Computed values

orthorhombic germanium monosulfide by rev-vdW-DF2 → calculated band gap 1.08 eV; vs measured: band gap 1.8 eV (orthorhombic)
monoclinic Ga3AlB2P6 [Cm] by r2SCAN (remark: doubtful: it includes the strain energy of another functional's geometry) → formation energy -0.36 eV/atom
NiSi2 [Fm-3m] by r2SCAN → density of states within about 0.2 eV of the Fermi level 0.272 states/eV per atom, mean Fermi velocity 6.741 10⁵ m/s
GaAl4P5 [I-4m2], -0.5% biaxial strain in the (001) plane by PBE → volume 20.8 Å³/atom
tetragonal Ba2ZrTiO6 [P4/mmm] by SevenNet-0 (machine-learned potential) → volume 14.3 Å³/atom
Na3OCl [Pm-3m], +2% biaxial strain in the (111) plane, other dimensions held by PBEsol → static dielectric constant 21.0
trigonal Hf2N2Te [P-3m1] by SevenNet-0 (machine-learned potential) → formation energy -1.47 eV/atom
trigonal InAl2P3 [P3m1], on the lattice of InAl2As3 by PW91 → calculated band gap 1.01 eV
orthorhombic ZnPbZr2S6 [Pmm2] by r2SCAN → hole mass (harmonic mean over directions) 0.822 m_e
LaPt3Ga2 [P6/mmm], +1% biaxial strain in the (0001) plane by WC → volume 18.4 Å³/atom
Ga5AlN3Sb3 [Pm] by SCAN → density of states within about 0.4 eV of the Fermi level 0.124 states/eV per atom
orthorhombic InGaPSb [Pmm2] by PW91 (remark: doubtful: it includes the strain energy of another functional's geometry) → formation energy -0.17 eV/atom
Pb3Ge3WO12 [R3], -1% biaxial strain in the (0001) plane by PBE0@PBE → calculated smallest direct gap 5.692 eV
rhombohedral TaVC2 [R-3m] by PBE → formation energy -0.54 eV/atom
cubic LaFeO3 [Pm-3m] by PBE → density of states within about 0.2 eV of the Fermi level 0.478 states/eV per atom, spin polarisation near the Fermi level -54.61 %, largest spin moment on one atom 2.728 μB; vs measured: LaFeO3 (orthorhombic perovskite, Pnma): ordered moment 3.9 μB (for Fe)
rhombohedral AgBiO2 [R-3m], +1.5% biaxial strain in the (0001) plane, other dimensions held by PBE → mean distance to the nearest neighbour 2.174 Å, shortest distance from Bi to its first shell of neighbours 2.437 Å, longest distance from Bi to its first shell of neighbours 2.437 Å
C14 HfAl2 [P63/mmc], -1.6% biaxial strain in the (0001) plane by PET-MAD-S 1.6 (machine-learned potential) → energy relative to the unstrained cell 7.444 meV/atom, mean in-plane stress, positive in tension -4.519 GPa
rhombohedral SrCaNCl [R3m], +2.4% biaxial strain in the (0001) plane by PBE → strain normal to the (0001) plane -1.251 %
monoclinic Hf2ZrTi2N5 [Cm] by r2SCAN → density of states within about 0.2 eV of the Fermi level 0.390 states/eV per atom
tetragonal ZrSi3O8 [P-4m2] by r2SCAN (remark: doubtful) → hole mass (harmonic mean over directions) 1.895 m_e
tetragonal Mg2SnSiN4 [I-4] by SevenNet-0 (machine-learned potential) → lowest optical phonon at the zone centre (negative if imaginary) 218.2 cm⁻¹
Rb2PtC2 [P-3m1] by LDA → volume 24.3 Å³/atom; vs measured: volume 26.08 Å³/atom (diffraction)
monoclinic Al3B5N8 [Pm] by rev-vdW-DF2 → lattice constant a 7.752 Å, lattice constant b 2.673 Å, lattice constant c 8.783 Å, density 2.405 g/cm³, mean distance to the nearest neighbour 1.525 Å, β of the conventional cell 110.4 °
monoclinic HfPtS2Se2 [P2/m] by MACE-MPA-0+D3(BJ) (machine-learned potential) → volume 21.5 Å³/atom